Calculated properties

Compound & Symmetry & System & observed & Method & Remark & Result \\
\hline
Al2 C6 Cl10 N2 S4 & P$\bar{1}$, No. 2 & - & volume = 22.63 Å³/atom (293 K, diffraction) & rVV10 & - & volume per atom 21.6 A^3/atom \\
Be1 Li2 Si1 & F$\bar{4}$3m, No. 216 & - & - & DFT (r2SCAN) & - & electron effective mass m* 0.41 mₑ \\
Au2 La3 & P4/mbm, No. 127 & - & - & OFR2 & - & electronic DOS in a window of about ±0.2 eV centered on the Fermi energy 1.108 states/eV per atom; energy relative to the I4/mmm phase -36.65 meV/atom \\
Ag2 F14 Hf2 Zn1 & C2/m, No. 12 & - & - & SevenNet-l3i5 (machine-learned potential) & - & lowest q = 0 optical phonon frequency ν$_{opt}$ (minus sign if imaginary) 50.12 1/cm \\
Au1 Co3 N1 & P$\bar{4}$m2, No. 115 & - & - & PBEsol+SOC & not the ground state & net magnetic moment μ 0.00 μB/atom \\
Al2 Co3 Zr1 & P4/mmm, No. 123 & - & - & r2SCAN-L & - & electronic DOS in a window of about ±0.2 eV centered on the Fermi energy 0.573 states/eV per atom \\
Au6 O7 Si2 & C2/m, No. 12 & - & - & MACE-MPA-0 (machine-learned potential) & - & enthalpy of formation -0.97 eV/atom \\
Cd5 Se7 Zn2 & R3m, No. 160 & +1.5% equibiaxial strain in (0001) & - & DFT (r2SCAN) & - & volume per atom 27.6 A^3/atom \\